Calculated properties

crystal  space group  method  result  measured
langasite-type Ge$_2$La$_3$O$_{14}$SbZn$_3$  -  DFT-HSE06  calculated smallest direct band-gap energy E$_g$,dir 4.84 eV; calculated band gap including spin-orbit coupling 4.77 eV; calculated lowest direct bandgap including spin-orbit interaction 4.83 eV  -
CuO$_3$Ta  Pnma  DFT-HSE06  calculated smallest direct band-gap energy E$_g$,dir 2.22 eV; calculated band gap including spin-orbit coupling 2.03 eV; calculated lowest direct bandgap including spin-orbit interaction 2.09 eV  CuO3Ta (R-3c): band gap = 2.23 eV (powder, diffuse reflectance)
Fr$_2$AgCmBr$_6$  Fm-3m  DFT-HSE06  calculated smallest direct band-gap energy E$_g$,dir 4.71 eV; calculated band gap including spin-orbit coupling 3.86 eV  -
CsSi  I4$_1$/acd  DFT-r2SCAN  calculated smallest direct band-gap energy E$_g$,dir 1.47 eV  -
F$_4$MnRa  Cmc2$_1$  DFT-HSE06  calculated smallest direct band-gap energy E$_g$,dir 4.97 eV; calculated band gap including spin-orbit coupling 4.97 eV  -
TlMnTiS3  Cmcm  DFT-HSE06  calculated smallest direct band-gap energy E$_g$,dir 1.36 eV  -
Cs$_6$SeTe$_2$  Immm  r2SCAN+rVV10  calculated smallest direct band-gap energy E$_g$,dir 2.18 eV; calculated band gap including spin-orbit coupling 1.94 eV  -
RbAgTcCl6  P-31c  DFT-HSE06  calculated smallest direct band-gap energy E$_g$,dir 2.63 eV  -